First-principles data

| formula | space group | case | method | remark | result | measured |
|---|---|---|---|---|---|---|
| LiCuVO4 | Imma | - | r²SCAN | - | length of lattice vector a 5.638 angstrom; b lattice parameter 5.739 angstrom; unit cell dimension c 8.764 angstrom | a = 5.648, b = 5.786, c = 8.694 Å (single crystal, 1.6 K, single-crystal neutron diffraction, on the paper's own axes) |
| rock-salt AgBr | - | - | r²SCAN | - | elastic tensor component C33 66.3 GPa; elastic tensor component C44 7.5 GPa; elastic tensor component C66 7.5 GPa | C44 7.28 GPa (rock salt, single crystal) |
| B2 RhAl | Pm-3m | - | SCAN | - | V/N 12.9 Å³/atom | - |
| rhombohedral Bi2Te3 | R-3m | on the r2SCAN+rVV10 structure | HSE06 with spin-orbit coupling | - | theoretical band gap 0.09 eV | band gap 0.17 eV (rhombohedral tetradymite) |
| InSb2Se4Br | C2/m | - | optB86b-vdW | - | formation energy from the elements -0.42 eV atom⁻¹ | - |
| defect stannite HgIn₂Te₄ | - | - | r²SCAN | - | cohesive energy E_coh 2.46 eV atom⁻¹ | - |
| La₃LuSe₆ | Pnnm, orthorhombic | - | vdW-DF2 | - | formation energy from the elements -2.06 eV atom⁻¹ | - |
| spinel Ag₂MoO₄ | - | - | HSE06+D3 | D3 may have made this false | static relative permittivity 9.8 | static permittivity 8.1 (polycrystal, microwave permittivity) |
| Nd₁₀OSe₁₄ | I4₁/acd, tetragonal | - | PBE0 | - | length of lattice vector a 15.685 angstrom; unit cell dimension c 20.749 angstrom | a = 15.598, c = 20.629 Å (293 K, diffraction) |
| cervantite (SbO₂) | - | - | revPBE+D3 | - | length of lattice vector a 5.478 angstrom; b lattice parameter 4.841 angstrom; unit cell dimension c 11.844 angstrom | a = 5.456, b = 4.814, c = 11.787 Å (diffraction, on the paper's own axes) |
| rock-salt HfN | - | - | r²SCAN0 | - | incompressibility 299 GPa | bulk modulus 306 GPa (rock salt) |
| BiPS₄ | Ibca, orthorhombic | - | r²SCAN | - | V/N 24.7 Å³/atom | volume 24.13 Å³/atom (diffraction) |
| cadmoindite (CdIn₂S₄) | - | - | vdW-DF-cx | - | V/N 23.0 Å³/atom | volume 22.48 Å³/atom (diffraction) |
| double perovskite Ba₂NiWO₆ | - | - | vdW-DF2 | in its own antiferromagnetic order | magnetic moment 0.00 μB/atom | - |
| MgCu2-type CePt₂ | - | - | r²SCAN+D3 | - | magnetic moment 0.33 μB/atom | - |
| rock-salt CaSe | Fm-3m | - | HSE | - | zone-centre transverse optical phonon frequency 177 cm^-1 | zone-centre TO phonon 168 cm⁻¹ |
| Li₂GeO₃ | Cmc2₁, orthorhombic | - | HSE06+D3 | - | G (polycrystalline average) 46.6 GPa; Young's modulus (isotropic average) 118 GPa; isotropic Poisson ratio ν 0.262; elastic tensor component C11 144 GPa; elastic tensor component C12 53.4 GPa; elastic tensor component C13 54.8 GPa | - |
| wurtzite BeO | - | - | optB88-vdW | - | incompressibility 215 GPa | bulk modulus 214 GPa (ultrasonics) |
| scheelite-type PbWO₄ | I4₁/a, tetragonal | - | rVV10 | - | length of lattice vector a 5.528 angstrom; unit cell dimension c 12.151 angstrom | a = 5.462, c = 12.048 Å (PbWO4-I, scheelite type) |
| Na₂SrGeS₄ | R3c, rhombohedral | - | SCAN | - | theoretical band gap 3.09 eV | band gap 3.8 eV (powder, optical absorption edge) |
| NaAlGe | P4/nmm, tetragonal | - | PBE+D3 | - | formation energy from the elements -0.21 eV atom⁻¹ | - |
| B11 TiAu | - | - | rVV10 | - | length of lattice vector a 3.364 angstrom; unit cell dimension c 6.180 angstrom | a = 3.33 Å (TiCu type (B11), room-temperature phase) |
| FeSb₂O₄ | P4₂/mbc, tetragonal | - | LAK | - | formation energy from the elements -1.44 eV atom⁻¹ | - |
| cubic BaF₂ | - | - | r²SCAN | - | formation energy from the elements -4.18 eV atom⁻¹ | formation enthalpy -287.9 kcal/mol, or -4.162 eV/atom (298 K) |